Computed values

DFT-PBEsol run on Ba2MgO3 [C2/c, No. 15], (001) facet, t_film = 6.2 Å finished: theoretical smallest direct gap = 2.561 eV
hybrid DFT (HSE06) run on CsPdBr3 [C2/m], (010) surface, 16.1 Å film finished: theoretical smallest direct gap = 2.796 eV
r2SCAN+D3(BJ) run on BaV2F12 [P1, No. 1], two-dimensional (2D) nanosheet, 1 layer thick finished: theoretical smallest direct gap = 3.510 eV
GW (G0W0 from r2SCAN) run on Rb2Te5 [C2/m, No. 12], (001) facet, t_film = 15.3 Å finished: theoretical smallest direct gap = 1.345 eV
N12-SX run on Ag2TeI4 [I4/m], (100) surface, 8.0 Å film finished: theoretical smallest direct gap = 2.249 eV
sX-LDA run on AcAt3, slab cut parallel to the (0001) plane, around 12 angstroms thick, outermost astatine swapped out for bromine finished: theoretical smallest direct gap = 2.846 eV
hybrid DFT (HSE06) run on NaAlH4 [I4_1/a, No. 88], (101) facet, t_film = 4.5 Å finished: theoretical smallest direct gap = 6.047 eV
hybrid DFT (HSE06) run on CsHO [Pnma, No. 62] finished: theoretical smallest direct gap = 5.270 eV
HISS run on SrZnO2 [P3_121, No. 152] finished: theoretical smallest direct gap = 4.676 eV, hole mass (harmonic mean over directions) = 2.390 m_e [measured: SrZnO2 (Pnma): band gap = 3.95 eV (nanostructure, optical absorption edge)]
hybrid DFT (HSE06) run on ZrPd2O6 [P-31m, No. 162], (11-20) facet, t_film = 5.1 Å finished: theoretical smallest direct gap = 2.076 eV
hybrid DFT (HSE06) run on In2AlAs3 [C2, No. 5], (100) facet, t_film = 12.6 Å finished: theoretical smallest direct gap = 1.582 eV
hybrid DFT (HSE06) run on Pb3SnSe4 [C2/m, No. 12], (010) facet, t_film = 4.3 Å finished: theoretical smallest direct gap = 2.059 eV
DFT-PBEsol run on Al5AsSb4 [Imm2, No. 44], (100) facet, t_film = 4.3 Å finished: theoretical smallest direct gap = 1.486 eV
DFT-PBEsol run on PbSnSTe [P2_1/m, No. 11], (010) facet, t_film = 4.3 Å finished: theoretical smallest direct gap = 1.364 eV
BEEF-vdW run on RaAs2O6 [P-31m, No. 162], (10-11) facet, t_film = 13.9 Å finished: theoretical smallest direct gap = 3.177 eV
DFT (r2SCAN) run on Tl2GeF6 [Fm-3m], (110) surface, 6.0 Å film finished: theoretical smallest direct gap = 5.485 eV